{"compound": "trigonal Cl6InMgTl", "space_group": "P312, trigonal", "method": "PET-MAD-S 1.6 (machine-learned potential)", "mean atomic volume [Å³/atom]": 30}
{"compound": "CuSiAsO", "space_group": "R3m", "method": "r²SCAN", "mean atomic volume [Å³/atom]": 16}
{"compound": "wurtzite AlAs", "space_group": "P63mc", "system": "at 1 GPa", "method": "LDA", "mean atomic volume [Å³/atom]": 22, "lab value": "AlAs (F-43m) at ambient pressure: volume = 22.67 Å³/atom (diffraction)"}
{"compound": "orthorhombic HfMo2N", "space_group": "Cmmm, orthorhombic", "method": "r²SCAN", "mean atomic volume [Å³/atom]": 15}